DFT results

* Ti (P6/mmm), at 12 GPa: PET-OMAD-S (machine-learned potential) elastic stiffness coefficient c44 42.13 GPa, Poisson's ratio (Voigt–Reuss–Hill average) 0.318, polycrystalline longitudinal sound velocity 6.474 km/s, polycrystalline transverse sound velocity 3.346 km/s, Debye temperature (elastic) 452.6 K; vs experiment: Ti (P6/mmm) at ambient pressure: C44 = 70.5 GPa (300 K, measured polycrystal stiffness); Ti (P63/mmc) at ambient pressure: longitudinal speed of sound = 6.07 km/s (polycrystal, 295 K), transverse speed of sound = 3.1 km/s; Ti (α hcp, P63/mmc) at ambient pressure: Poisson's ratio = 0.32; Ti (α, P63/mmc) at ambient pressure: Debye temperature = 420 K (calorimetric)
* rock-salt MgS (Fm-3m), +1.5% uniaxial strain along [110]: DFT (PBE) ΔE vs. the undeformed cell 1.536 meV per atom, tension-positive uniaxial stress 1.845 GPa
* cubic TaHf3C4 (Pm-3m, No. 221): PET-OMAD-S (machine-learned potential) Voigt–Reuss–Hill shear modulus 171.6 GPa, isotropic Young's modulus in the Voigt–Reuss–Hill (VRH) scheme 420.1 GPa, highest Gamma-point phonon wavenumber of the calculated cell 593.6 cm-1, mixing enthalpy with respect to Fm-3m TaC and Fm-3m HfC -36.41 meV per atom, Poisson's ratio (Voigt–Reuss–Hill average) 0.224, polycrystalline longitudinal sound velocity 6.003 km/s
* AlB2-type VB2, pressure: 15 GPa: DFT (PBE) electronic DOS in a window of about ±0.2 eV centered on the Fermi energy 0.380 states/eV per atom, mean carrier speed at the Fermi energy 5.155 10⁵ m/s